With DFT-r2SCAN, we obtain for AgZn3GaS5 (space group P1) an optical dielectric constant of 5.70, a lattice contribution to the static dielectric constant of 2.96, a RI of 2.39, a birefringence of 0.028, a R (below Eg) of 0.168 and a clamped-ion polarisability of 29.7 Å³ per formula unit.
With HSE06 + SOC, we obtain for p-type carriers in La2MgPdO6 (space group #14) a S (900 K, doping 1e+18 cm⁻³) of 825 μV/K, a S (900 K, doping 1e+19 cm⁻³) of 627 μV/K, a S (900 K, doping 1e+20 cm⁻³) of 429 μV/K and a S (900 K, doping 1e+21 cm⁻³) of 232 μV/K.
With r2SCAN + SOC, we obtain for ScSbSe3 (space group #11) (remark: The undoped crystal's own electrons and holes change the coefficient by 10 μV/K or more up to 10¹⁸ per cm³ at 900 K, and the second set's often at heavier doping and lower temperature too. Those values hang on the gap, and on giving electrons and holes the same relaxation time. r2SCAN usually makes a gap too narrow. HSE06 gives these bands a gap of 1.08 eV) a Seebeck coefficient α (undoped, direction of maximum σ, T = 600 K) of -342 μV/K, a Seebeck coefficient α (undoped, direction of maximum σ, T = 900 K) of -195 μV/K, a Seebeck coefficient S of the undoped material at 600 K along the axis of second-highest conductivity of 381 μV/K, a Seebeck coefficient S of the undoped material at 900 K along the axis of second-highest conductivity of 295 μV/K, a Seebeck coeff. (intrinsic, 3rd most conductive direction, 600 K) of 672 μV/K and a Seebeck coeff. (intrinsic, 3rd most conductive direction, 900 K) of 463 μV/K.
Calculations on holes in KSeO2F (space group P21/m) with r2SCAN + SOC yield a S (300 K, doping 1e+18 cm⁻³) of 702 μV/K, a S (300 K, doping 1e+19 cm⁻³) of 504 μV/K, a S (300 K, doping 1e+20 cm⁻³) of 307 μV/K and a S (300 K, doping 1e+21 cm⁻³) of 127 μV/K.
Calculations on CrGe (space group #198) with DFT-r2SCAN yield a highest lattice vibrational frequency of 292 cm^-1, an average phonon frequency of 175 cm^-1, a Debye temperature from the mean phonon frequency of 336 K, a largest phonon DOS gap of 0 cm^-1, a zero-point energy of 32.5 meV atom⁻¹ and a specific heat cv at 298 K of 0.375 J/(g K). Experimentally, it has a Debye temperature of 480 K (single crystal, calorimetric, T^3 term of the specific heat below 10 K).
With r2SCAN+rVV10 and r2SCAN, we obtain for Ba2YScS5 (space group Cmc21) a highest longitudinal piezoelectric constant e of 0.29 C/m², a largest longitudinal piezoelectric modulus d of 4.2 pC/N, a largest piezoelectric shear constant d of 8.4 pC/N, a magnitude of the piezoelectric charge constant under hydrostatic pressure of 3.8 pC/N, a maximum longitudinal piezoelectric voltage coefficient of 35.7 mV m/N and a (k_t²)_max of 0.8 %.
Calculations on CaB2C6 (space group #42) (for T = 600 K) with DFT-r2SCAN yield a lattice thermal conductivity κL of 41 W m⁻¹ K⁻¹, a lattice thermal conductivity without isotope scattering of 44 W m⁻¹ K⁻¹, a lattice thermal conductivity κL for 100 nm grains of 35 W m⁻¹ K⁻¹, a lattice thermal diffusivity of 15 mm²/s, a CV per unit volume of 2.69 MJ/(m³ K) and a heat-capacity-weighted anharmonic linewidth (% of frequency) of 1.6.
With DFT-r2SCAN, we obtain for Bi2(SeO3)3 (space group P21/c) an ωLO,max of 822 cm^-1.
Calculations on electrons in the conduction band of ordered Ga0.5Al0.5Sb (space group #160) with r2SCAN + SOC (remark: The undoped crystal's own electrons and holes change the coefficient by 10 μV/K or more up to 10¹⁸ per cm³ at 900 K, and the second set's often at heavier doping and lower temperature too. Those values hang on the gap, and on giving electrons and holes the same relaxation time. r2SCAN usually makes a gap too narrow. HSE06 gives these bands a gap of 0.81 eV) yield a S (600 K, doping 1e+18 cm⁻³) of -308 μV/K, a S (600 K, doping 1e+19 cm⁻³) of -187 μV/K and a S (600 K, doping 1e+20 cm⁻³) of -129 μV/K.
Calculations on Ag2CdSiTe2Se2 (space group #5) with r2SCAN+rVV10 yield a volume per atom of 27.9 Å3/atom.
With HSE06 + SOC, we obtain for electrons in MgZrPt2Sb2 (space group I-42d) a S (900 K, doping 1e+18 cm⁻³) of -27 μV/K, a S (900 K, doping 1e+19 cm⁻³) of -315 μV/K, a S (900 K, doping 1e+20 cm⁻³) of -214 μV/K and a S (900 K, doping 1e+21 cm⁻³) of -143 μV/K.
With DFT-r2SCAN, we obtain for Ba2VS3F2 (space group #62) (for T = 600 K) a wavenumber below which modes carry 50% of the heat in a polycrystal with 100 nm grains of 43 cm^-1 and a wavenumber below which modes carry 90% of the heat in a polycrystal with 100 nm grains of 167 cm^-1.
Calculations on MgPtO3 (space group #161) with DFT-r2SCAN yield a frequency of the strongest IR mode of 614 cm^-1, an IR intensity of the most intense mode of 881 km/mol, a sum of infrared (IR) band intensities of 2831 km/mol and an ωLO,max of 679 cm^-1.
Calculations on CoGa2Se4 (space group I-4) with r2SCAN and PBEsol+U yield an optical dielectric constant of 8.69, a lattice contribution to the static dielectric constant of 2.43, a RI of 2.95, a birefringence of 0.065, a R (below Eg) of 0.243 and a clamped-ion polarisability of 28.7 Å³ per formula unit.
Calculations on AuGa (space group #62) with DFT-r2SCAN yield a one-dimensional rms displacement of Au atoms at 0 K of 0.037 angstrom and a one-dimensional rms displacement of Ga atoms at 0 K of 0.046 angstrom.
With r2SCAN+U+rVV10, we obtain for Sr3Fe2O5Br2 (space group I4/mmm) a net magnetization of 0.00 μB/atom.